First-principles data

At the PET-OMat-S (machine-learned potential) level, Co3NiAl4 (R3, no. 146) shows a stiffness matrix element C44 of 74.96 GPa, a ν_VRH of 0.308, an aggregate compressional wave velocity V_P of 6.491 km s⁻¹, a transverse sound velocity v_t of the polycrystalline aggregate of 3.419 km s⁻¹ and a Debye characteristic temperature from elastic data of 495.0 K.

As measured, unstrained Te (hexagonal, P3121) has a = 4.457, c = 5.927 Å. As measured, unstrained Te (hexagonal-rhombohedral, metallic, P3121) has a density of 6.24 g/cm³. At the PBE+D3(BJ) level, Te-I (uniaxial strain ∥ [11-20]: +0.75%) shows an a-axis lattice constant of 4.299 Å, a length of lattice vector c of 5.945 Å, a calculated density of 6.648 g/cm3, a nearest-neighbor distance averaged over all atoms of 2.934 Å, a shortest Te nearest-neighbour distance of 2.934 Å and a longest center-to-vertex distance in the Te coordination polyhedron of 2.936 Å.

According to LDA, ordered Sn0.5Si0.5O2 (Cmmm, no. 65) (+2.25% [001]/[010] shear strain) (remark: without LO-TO splitting) has a maximum zone-center phonon frequency (no LO-TO splitting) of 848 cm⁻¹.

Measurements on RbBr (Fm-3m) find a volume of 40.65 Å³/atom (diffraction). At the r2SCAN level, CsCl-type RbBr (Pm-3m, no. 221) shows an average volume per atom of 35.2 Å^3/atom.

According to PBE, InGaAlP3 (P3m1, no. 156) (+4.5% [0001]/[11-20] shear strain) (remark: without LO-TO splitting) has a maximum zone-center phonon frequency (no LO-TO splitting) of 421 cm⁻¹.

At the PET-OMat-S (machine-learned potential) level, Ga5AlN6 (R3) (remark: without LO-TO splitting) shows a maximum zone-center phonon frequency (no LO-TO splitting) of 671 cm⁻¹.

At the PET-OMat-S (machine-learned potential) level, Ag6InSi (P4/mmm, no. 123) ((001) biaxial strain, ε = +0.5%) shows an average volume per atom of 18.1 Å^3/atom.

According to GFN1-xTB (tight binding), ordered Ga0.5Al0.5P (P3m1, no. 156) (uniaxial strain ∥ [11-20]: -1%) has an E(ε) − E(0) of 0.703 meV atom⁻¹ and a uniaxial stress (tension positive) of -1.047 GPa.

According to PET-OMat-S+D3(BJ) (machine-learned potential), Al12P6As3BiSb2 (P1, no. 1) has a formation energy of -0.33 eV per atom.

At the PBEsol level, a sheet of MnFeCl4 shows a total density of states (TDOS) at E_F of 0.923 states/eV per atom, a spin polarization near E_F of -100 % and a highest spin moment of any atom of 4.288 μ_B.

At the PBEsol level, Sn2GeSiO8 (Cmmm, no. 65) (uniaxial strain ∥ [010]: +1.5%) shows an a-axis lattice constant of 6.372 Å, a cell length b of 6.589 Å, a length of lattice vector c of 5.998 Å, a calculated density of 6.148 g/cm3, a nearest-neighbor distance averaged over all atoms of 1.868 Å and a shortest Sn nearest-neighbour distance of 2.020 Å.

According to PBEsol, MnNi3B2C2 (P-6m2, no. 187) has a density of states N(E) averaged over approximately E_F ± 0.2 eV of 0.574 states/eV per atom and a spin polarization near E_F of 20.88 %.